DFT results

Q: What does MS-PBEl give for TaTiCo2 [P4/mmm, No. 123] (1 + 1 superlattice) (remark: doubtful)?
A: The formation energy is -0.39 eV per atom.

Q: What does RPA@r2SCAN give for orthorhombic potassium niobium oxide?
A: The formation energy is -2.70 eV per atom.
When it is measured, the formation enthalpy is -1336 kJ/mol (orthorhombic perovskite, powder, 298 K, oxide melt solution calorimetry with thermochemical cycle).

Task: estimate the r2SCAN+D3(BJ) result for AgCu3Au3In [P-6m2] (1 + 1 superlattice) (remark: doubtful: it includes the strain energy of another functional's geometry).
Answer: formation energy 0.00 eV per atom

Task: estimate the AM05 result for Ta2Mo3W3 [Pmmm] (1 + 1 superlattice) (remark: doubtful: it includes the strain energy of another functional's geometry).
Answer: formation energy -0.09 eV per atom

Q: What does PBEsol give for Cu4TiGeSe3S3 [Cm, No. 8] (2 + 2 superlattice)?
A: The formation energy is -0.46 eV per atom.

Q: What does vdW-DF3-opt1 give for Sc3Sb2Te [P-3m1] (remark: doubtful: it includes the strain energy of another functional's geometry)?
A: The formation energy is -1.10 eV per atom.

Q: What does r2SCAN give for Ba2Cu2BiAs [P-3m1, No. 164] (2 + 2 superlattice)?
A: The formation energy is -0.76 eV per atom.

Q: What does PBEsol give for Zn4S2SeTe [P-4m2, No. 115]?
A: The formation energy is -0.63 eV per atom.

Q: What does r2SCAN+rVV10 give for Pt2Mo-type VNi2?
A: The formation energy is -0.23 eV per atom.

Task: estimate the PBEsol result for V2Ru3Ir3 [R-3m, No. 166] (1 + 1 superlattice).
Answer: formation energy -0.32 eV per atom

Task: estimate the PBEsol result for MgCdAt4 [P2221, No. 17] (2 + 2 superlattice).
Answer: formation energy -0.76 eV per atom

Task: estimate the LDA result for HfAg [P4/nmm, No. 129] (remark: doubtful: it includes the strain energy of another functional's geometry).
Answer: formation energy -0.14 eV per atom

Q: What does MACE-MPA-0 (machine-learned potential) give for Ni3Au [C2/m, No. 12]?
A: The formation energy is 0.13 eV per atom.

Task: estimate the r2SCAN result for Mg2ZnAs2 [P3m1, No. 156].
Answer: formation energy -0.61 eV per atom

Q: What does HSE06 give for Ca2La2Zn2Al [R-3m, No. 166] (2 + 2 superlattice)?
A: The formation energy is -0.15 eV per atom.

Task: estimate the PET-OMat-S (machine-learned potential) result for Hf2Sc4CuAu [Pmmm, No. 47] (1 + 1 superlattice).
Answer: formation energy -0.24 eV per atom

Q: What does WC give for SrY2Se2S2 [P2/m, No. 10] (3 + 3 superlattice) (remark: doubtful: it includes the strain energy of another functional's geometry)?
A: The formation energy is -2.16 eV per atom.

Q: What does r2SCAN give for YCo2Ge [Cmcm, No. 63] (remark: doubtful)?
A: The formation energy is -0.41 eV per atom.

Task: estimate the SCAN result for Zn2VSe4 [I-4] (remark: doubtful: it includes the strain energy of another functional's geometry).
Answer: formation energy -0.64 eV per atom

Task: estimate the PBEsol result for LiPdAu [P-4m2, No. 115] (2 + 2 superlattice).
Answer: formation energy -0.26 eV per atom

Q: What does r2SCAN give for Mg4RhNiAuAg [R3m, No. 160] (1 + 1 superlattice)?
A: The formation energy is -0.35 eV per atom.

Q: What does PBEsol give for MgCdC3 [P2/m, No. 10] (1 + 1 superlattice)?
A: The formation energy is 0.63 eV per atom.

Task: estimate the r2SCAN result for NbAl [I41/amd, No. 141].
Answer: formation energy -0.28 eV per atom

Q: What does r2SCAN give for Nb2CoIrSi2 [P-4m2, No. 115] (2 + 2 superlattice)?
A: The formation energy is -0.72 eV per atom.

Task: estimate the PBEsol+D3(BJ) result for BaSr3In4P4 [I4mm, No. 107] (remark: doubtful: it includes the strain energy of another functional's geometry).
Answer: formation energy -0.67 eV per atom

Q: What does WC give for RbScSeS [Pm] (1 + 1 superlattice) (remark: doubtful: it includes the strain energy of another functional's geometry)?
A: The formation energy is -1.68 eV per atom.

Task: estimate the LDA result for Sc3AsS2 [Immm] (remark: doubtful: it includes the strain energy of another functional's geometry).
Answer: formation energy -2.00 eV per atom

Task: estimate the SCAN result for LaAg2Al2 [I4/mmm, No. 139] (remark: doubtful: it includes the strain energy of another functional's geometry).
Answer: formation energy -0.46 eV per atom

Task: estimate the MACE-MPA-0 (machine-learned potential) result for HfZrB [P2/m, No. 10] (1 + 1 superlattice).
Answer: formation energy -0.49 eV per atom

Task: estimate the PET-OMat-S (machine-learned potential) result for SrCaNi2Sn2Ge4 [Amm2, No. 38] (1 + 1 superlattice).
Answer: formation energy -0.40 eV per atom

Task: estimate the r2SCAN result for TiGaRuIr [F-43m, No. 216] (1 + 1 superlattice).
Answer: formation energy -0.89 eV per atom

Q: What does HSE06 give for chalcopyrite MgSiP2 [I-42d]?
A: The formation energy is -0.49 eV per atom.